First-principles data

When Cu2MgO3 (Pmmn) is measured, the band gap is 1.0 eV. With DFT (LDA), we obtain for Cu₂MgO₃ (Pmmn) (compare: mixture) a calculated band gap in LDA of 0.10 eV.